Simulation summary

Li2RaBaH6 [Fm-3m] was studied in HSE06, where its calculated minimum direct band gap equals 3.33 eV.
Within HSE06, Ca3Mg2Sb2Te2 [R-3m, rhombohedral] is found to have a calculated minimum direct band gap of 2.51 eV.
CsSn2I5 [I4/mcm, tetragonal] was studied in HSE06, where its calculated minimum direct band gap equals 2.35 eV.
Cs2BeTiO4 [F-43m, cubic] was studied in r2SCAN, where its calculated minimum direct band gap equals 5.04 eV.
Within vdW-DF3-opt2, Ge2OS [P-1] is found to have a calculated minimum direct band gap of 0.80 eV.
BaSiO3 [P212121] was studied in HSE06, where its calculated minimum direct band gap equals 6.60 eV.
Within HSE06, Cs2BaKrO2 [R-3m, rhombohedral] is found to have a calculated minimum direct band gap of 1.87 eV.
BaLuInTe4 [Pnma, orthorhombic] was studied in HSE06, where its calculated minimum direct band gap equals 1.19 eV.
tungsten trioxide [Pnma, orthorhombic] was studied in HSE06, where its calculated minimum direct band gap equals 3.57 eV. In experiments on WO3 (P21/c), the smallest direct gap is 3.5 eV (direct optical gap, photoelectrochemical).
Within r²SCAN+D4, CuI [P4/nmm] is found to have a calculated minimum direct band gap of 2.08 eV. In the lab, CuI (F-43m) shows a band gap of 2.95 eV (298 K).
La2TeS2 [Immm, orthorhombic] was studied in HSE06, where its calculated minimum direct band gap equals 3.00 eV.
Within r²SCAN+U, RbVTeO6 [P3, trigonal] is found to have a calculated minimum direct band gap of 2.15 eV.
Ba3MgS3Cl2 [P63/mcm, hexagonal] was studied in r²SCAN+rVV10, where its calculated minimum direct band gap equals 3.33 eV.
RaBeSe2 [P21/c] was studied in HSE06, where its calculated minimum direct band gap equals 3.31 eV.
kyawthuite (BiSbO4) [C2/c] was studied in HSE06, where its calculated minimum direct band gap equals 4.54 eV.
Within HSE06, Sc2HfO4I2 [P-3m1] is found to have a calculated minimum direct band gap of 3.10 eV.
Sc4O4SeS [P63/mmc, hexagonal] was studied in HSE06, where its calculated minimum direct band gap equals 2.85 eV.
Li2ZnS2 [P3m1, trigonal] was studied in r2SCAN, where its calculated minimum direct band gap equals 2.77 eV.
Sr2AlNbO6 [Fm-3m] was studied in HSE06, where its calculated minimum direct band gap equals 4.51 eV.
BaSbO3 [Fm-3m, cubic] was studied in HSE06, where its calculated minimum direct band gap equals 2.68 eV. Experimentally, BaSbO3 (Fm-3m) has a smallest direct gap of 2.54 eV (breathing-distorted cubic perovskite, powder, 300 K, diffuse reflectance spectroscopy).
cesium tetrabromopalladate(II) [I4/mmm, tetragonal] was studied in HSE06, where its calculated minimum direct band gap equals 2.86 eV.
A-type lanthanum oxide was studied in r2SCAN, where its calculated minimum direct band gap equals 4.35 eV. Measurements on La2O3 (C-form, Ia-3) find an optical gap of 5.6 eV (film, onset of strong absorption, UV absorption edge).
Within HSE06+D3, Cu2ZnGeO4 [P2/c] is found to have a calculated minimum direct band gap of 2.40 eV, a density ρ of 6.31 g/cm3 and an E_compound − E_competing phases of 32 meV atom⁻¹.
Within HSE06, SrBi2O6 [P-31m, trigonal] is found to have a calculated minimum direct band gap of 2.91 eV.
Within HSE06, tin selenohypodiphosphate [P21/c, monoclinic] is found to have a calculated minimum direct band gap of 1.87 eV. When it is measured, the band gap is 1.73 eV (single crystal).
Within HSE06, CuAuSc2O4 [R-3m, rhombohedral] is found to have a calculated minimum direct band gap of 3.10 eV, a density ρ of 6.47 g/cm3 and an E_compound − E_competing phases of 85 meV atom⁻¹.
RbYTe2 [P63/mmc, hexagonal] was studied in HSE06, where its calculated minimum direct band gap equals 2.91 eV.
Within HSE06, AsClF4 [Imm2, orthorhombic] is found to have a calculated minimum direct band gap of 5.71 eV.
Within HSE06, CaAlSiH [P3m1, trigonal] is found to have a calculated minimum direct band gap of 1.68 eV.
YScS3 [Pnma, orthorhombic] was studied in HSE06, where its calculated minimum direct band gap equals 2.93 eV.
BiCdO2Cl [Cmcm, orthorhombic] was studied in HSE06, where its calculated minimum direct band gap equals 3.05 eV.
indium(III) telluride [Cc, monoclinic] was studied in HSE06, where its calculated minimum direct band gap equals 1.31 eV. Experimentally, In2Te3 (F-43m) has a smallest direct gap of 1.14 eV (298 K).